According to hybrid DFT (HSE06), Mg2Zn2SnPbO8 (C2/m) has a ΔHf of -1.77 eV atom⁻¹.
According to PBEsol+D3, tetragonal InAl4P5 (indium aluminum phosphide) (I-4) has a ΔHf of -0.51 eV atom⁻¹.
At the DFT (PBEsol) level, δ-Al3Pd2 shows a ΔHf of -0.79 eV atom⁻¹.
According to hybrid DFT (HSE06), orthorhombic intermetallic TaNb2Co6Ga3 (Immm) has a ΔHf of -0.43 eV atom⁻¹.
According to DFT-LDA, monoclinic HfAg2Cs2Se2S2 (C2) (remark: doubtful: it includes the strain energy of another functional's geometry) has a ΔHf of -1.04 eV atom⁻¹.
According to SevenNet-0 (machine-learned potential), monoclinic RbNaZnS2 (rubidium sodium zinc sulfide) (C2/c) has a ΔHf of -1.03 eV atom⁻¹.
At the DFT-LDA level, tetragonal B2CS (I-42d) shows a ΔHf of -0.29 eV atom⁻¹.
According to LAK, Sr2PbO4 (Cmce) (remark: doubtful: it includes the strain energy of another functional's geometry) has a ΔHf of -2.25 eV atom⁻¹. When Sr2PbO4 (Pbam) is measured, the formation enthalpy is -1565 kJ/mol (powder, 298.15 K, isoperibol solution calorimetry in 6M HCl).
According to OFR2, cubic AuGeSb (P213) has a ΔHf of -0.03 eV atom⁻¹.
According to r²SCAN+SOC, CdLaPt2Al2 (P-3m1) has a ΔHf of -0.92 eV atom⁻¹.
At the PET-OMat-S (machine-learned potential) level, cubic intermetallic BaAg4La (F-43m) shows a ΔHf of -0.12 eV atom⁻¹.
At the MACE-MPA-0 (machine-learned potential) level, CsAgCl2 (P4/nmm) shows a ΔHf of -1.34 eV atom⁻¹.
According to SCAN+rVV10, hexagonal Rh2B3 (rhodium boride) (P63/mmc) has a ΔHf of -0.17 eV atom⁻¹.
At the MACE-MPA-0 (machine-learned potential) level, orthorhombic NaLaPbSeTe2 (Cmcm) shows a ΔHf of -1.01 eV atom⁻¹.
According to DFT (PBEsol), trigonal GaCsPH (P3m1) has a ΔHf of -0.38 eV atom⁻¹.
According to r²SCAN+D3(BJ)-ATM, monoclinic Ba2Sn3O8 (barium tin oxide) (C2/m) has a ΔHf of -2.32 eV atom⁻¹.